Simulation summary

formula, space group, system, functional, calculated smallest direct gap [eV], measured
NbSeI2, -, "two-dimensional structure, biaxially strained in plane by -2.4%", PBE, 0.375, -
SiGe, P-6m2, -, SCAN, 0.527, -
Pb2ZrTiO6, P4/mmm, lattice fixed to that of Ba2ZrTiO6, HSE06, 3.346, -
MgZnO2, Cm, -, r2SCAN+D3(BJ), 2.473, "MgZnO2 (alloy, P63mc): band gap 4.5 eV (film)"
MgCdAl4O8, F-43m, -, HSE06@PBE, 5.290, -
InGaAlP3, P3m1, -, GW (G0W0@PBE), 1.895, -
GeSiN2O, Cc, "(001)-plane biaxial strain: +1.5%, cell clamped out of plane", HSE06@PBE, 5.141, -
alpha-Si3N4, P31c, -, LDA, 4.582, "optical gap 5.6 eV (powder, diffuse reflectance edge)"